Calculated properties

SmNiSb2 (space group P4/nmm)
functional: r2SCAN
volume: 23 Å^3/atom

ferberite (FeWO4) (space group P2/c)
functional: r²SCAN+U
maximum atomic magnetic moment μ<sub>max</sub>: 3.45 μB
μ<sub>0M</sub>: 0.00 T
ferromagnetic stabilization energy relative to the lowest competing magnetic order: -5 meV per magnetic atom
expt.: ordered moment 4.75 μB (for Fe, at 30 K, by neutron diffraction, on a powder)

orthorhombic ScMoO<sub>4</sub> (space group Pbcn, #60)
functional: PBE0
volume: 11 Å^3/atom

tetragonal Cd<sub>3</sub>SiO<sub>5</sub> (cadmium oxyorthosilicate) (space group P4/nmm, #129)
functional: r2SCAN
crystallographic density D<sub>x</sub>: 6.35 g cm⁻³
ΔE vs. competing phases: 1 meV/atom
atomisation energy per atom: 4.34 eV per atom

Hf27BC26 (space group Fm-3m), no spin
functional: r2SCAN
crystallographic density D<sub>x</sub>: 12.61 g cm⁻³
atomisation energy per atom: 8.02 eV per atom
density of states at the Fermi level: 0.132 per eV per atom

orthorhombic V<sub>2</sub>Mo<sub>2</sub>O<sub>11</sub> (space group Pnma, #62), element: O
functional: r²SCAN+U
surface V_O formation energy: 1.66 eV

tetragonal Y<sub>2</sub>BiO<sub>2</sub> (space group I4/mmm, #139)
functional: r2SCAN
enthalpy of formation: -2.9 eV per atom

rhombohedral In<sub>3</sub>GaO<sub>6</sub> (space group R-3, #148)
functional: HSE06
calculated lowest direct bandgap: 3.12 eV
crystallographic density D<sub>x</sub>: 6.97 g cm⁻³
ΔE vs. competing phases: 26 meV/atom

BaSn3O4 (space group P-62c)
functional: a fit to the RPA's screening (on r²SCAN's bands)
range-separation parameter: 1.25 Å⁻¹

beta-K2SO4-type thallium(I) selenate, gap: G0W0, wavelength: 589, thickness: 500
functional: r²SCAN+rVV10 with independent particles and G0W0's gap, at 589 nm
index of refraction at λ = 589 nm (if hν is below the direct bandgap): 1.98
birefringence at 589 nm (if below the direct band gap): 0.034

monoclinic Ir<sub>3</sub>Si<sub>5</sub> (space group P2<sub>1</sub>/c, #14), Si-site Al
functional: the study of a defect (r²SCAN, against HSE06's band edges)
formation energy of the dopant with the Fermi level at midgap: -0.18 eV

tetragonal Li<sub>2</sub>Tl<sub>2</sub>SnTe<sub>4</sub> (space group P4<sub>2</sub>/mcm, #132)
functional: HSE06
calculated band gap E<sub>g</sub>: 0.8 eV

hexagonal ScV<sub>6</sub>Ge<sub>6</sub> (space group P6/mmm, #191)
functional: r2SCAN
volume: 15 Å^3/atom

orthorhombic Cu<sub>6</sub>ZnAl<sub>6</sub> (space group Immm, #71)
functional: r2SCAN
volume: 14 Å^3/atom

MnPdAs (space group P-62m)
functional: r2SCAN
crystallographic density D<sub>x</sub>: 8.10 g cm⁻³
ΔE vs. competing phases: 30 meV/atom
atomisation energy per atom: 3.83 eV per atom
density of states at the Fermi level: 0.29 per eV per atom

Hf16Ti16C32N (space group Cm), no spin
functional: r2SCAN
volume: 11 Å^3/atom

tetragonal In<sub>2</sub>TeS<sub>2</sub> (space group I4<sub>1</sub>md, #109)
functional: r2SCAN
calculated band gap E<sub>g</sub>: 2.0 eV

hexagonal LiAg<sub>2</sub>Sn (space group P6<sub>3</sub>/mmc, #194)
functional: r2SCAN
magnetic moment per atom: 0.0 μ_B/atom

monoclinic Y<sub>2</sub>MoO<sub>6</sub> (space group C2/c, #15)
functional: DD-r²SCANH with spin-orbit coupling
calculated band gap E<sub>g</sub>: 4.2 eV

triclinic NaTbSi<sub>2</sub>O<sub>6</sub>(-111) slab (space group P-1, #2)
functional: r2SCAN
specific surface energy: 1.3 J/m²

Nb2Se2S (space group P21/m)
functional: r²SCAN+D4
bulk modulus B<sub>0</sub>: 83 GPa

hexagonal BaPd<sub>5</sub>(10-10) slab (space group P6/mmm, #191)
functional: r2SCAN
specific surface energy: 1.3 J/m²

trigonal Mn<sub>2</sub>Fe<sub>7</sub> (space group P-3m1, #164), interstitial Br
functional: r2SCAN
change in cell volume induced by one extra bromine atom: 23.8 Å^3
change in total magnetization of the cell upon insertion of one Br atom: 1.43 μB

triclinic Ca<sub>5</sub>Ge<sub>3</sub>O<sub>11</sub> (space group P-1, #2), Ge-site Ga
functional: the study of a defect (r²SCAN, against HSE06's band edges, with one trapped carrier's self-interaction removed)
ΔH<sub>f</sub> of the defect at E<sub>F</sub> = E<sub>VBM</sub> + E<sub>g</sub>/2 in its most favorable growth limit: 0.98 eV